First-principles data

| formula | symmetry | case | method | calculated band gap [eV] | observed |
|---|---|---|---|---|---|
| ordered Ga0.75Al0.25P | P-4m2 | - | HSE06@PBE | 2.25 | - |
| ordered CoNiSi0.5Ge0.5 | Pm | uniaxial [001] strain of +1.5%, laterally clamped | PBE | 0.00 | - |
| ordered Ge0.25Si0.75 | C2/m | uniaxial [100] strain of +1.5% | HSE06@PBE | 1.00 | - |
| Sb2GaN3 | P3m1 | - | PBEsol | 0.00 | - |
| trigonal tellurium | P3_121 | under 3 GPa pressure | PBE+D3(BJ) | 0.00 | Te (P3121) at ambient pressure: band gap = 0.33 eV |
| δ′-niobium nitride | P6_3/mmc | under 10 GPa pressure | vdW-DF-cx | 0.00 | NbN (δ, cubic, Fm-3m) at ambient pressure: band gap = 0 eV (a metal, no gap) |
| ordered Hf0.5Zr0.5N | P-6m2 | - | LAK | 0.00 | - |
| Ga2AlN3 | P3m1 | uniaxial [0001] strain of +1.6% | revPBE | 1.83 | Ga2AlN3 (alloy, P63mc): band gap = 4.09 eV (film, photoluminescence peak) |
| cubic cesium cadmium chloride | - | - | PBEsol | 1.66 | CsCdCl3 (P63/mmc): optical gap = 4.75 eV (optical absorption) |
| MnFe2Pt | Pmm2 | uniaxial [010] strain of -1.5% | PBE | 0.00 | - |
| Sr6CN2Te | P4/mmm | - | PBEsol0 | 1.30 | - |
| D022 NbAl3 | I4/mmm | +2.25% shear strain between [110] and [001] | PBEsol | 0.00 | unstrained NbAl3 (phase not stated): band gap = 0 eV (metallic, no gap) |
| In2PCl | P-6m2 | - | PBEsol0 | 1.71 | - |
| La2Zr2O7 | Fd-3m | - | HSE06@PBE | 5.71 | - |
| KLaZr2O6 | Pmm2 | under 8 GPa pressure | HSE06@PBE | 5.11 | - |
| HAsTe3 | R-3 | - | vdW-DF-cx | 0.00 | - |